Simulation summary

Within PET-MAD-S 1.6 (machine-learned potential), ScAl3N4 (Pm-3m) (+3% uniaxial strain along [110]) (remark: without LO-TO splitting) is found to have a highest zone-center phonon frequency of 747 cm⁻¹.

LaLuO₃ (I4/mcm) was studied in DFT-PBE (remark: without LO-TO splitting), where its highest zone-center phonon frequency equals 741 cm⁻¹.

Within DFT-PBE, Mn₂SeTe (P-4m2) (lattice fixed to that of Cd₂SeTe) (remark: without LO-TO splitting) is found to have a highest zone-center phonon frequency of 167 cm⁻¹.

Cu₃Pt (Pm-3m) was studied in DFT-PBE (remark: without LO-TO splitting), where its highest zone-center phonon frequency equals 223 cm⁻¹.

NbS₂ (P-3m1) was studied in PBE+D3(BJ) (remark: without LO-TO splitting), where its highest zone-center phonon frequency equals 405 cm⁻¹. When NbS2 (3-layer polytype, R3m) is measured, the highest zone-centre phonon is 450 cm⁻¹ (Raman spectroscopy).

WSeTe (P6₃mc) was studied in MACE-MPA-0+D3(BJ) (machine-learned potential) (remark: without LO-TO splitting), where its highest zone-center phonon frequency equals 265 cm⁻¹.

Ge3Sn (P63mc) was studied in PET-OMat-S (machine-learned potential) (remark: without LO-TO splitting), where its highest zone-center phonon frequency equals 253 cm⁻¹.

NiPdSi₂ (P2₁/m) was studied in SevenNet-0 (machine-learned potential) (remark: without LO-TO splitting), where its highest zone-center phonon frequency equals 349 cm⁻¹.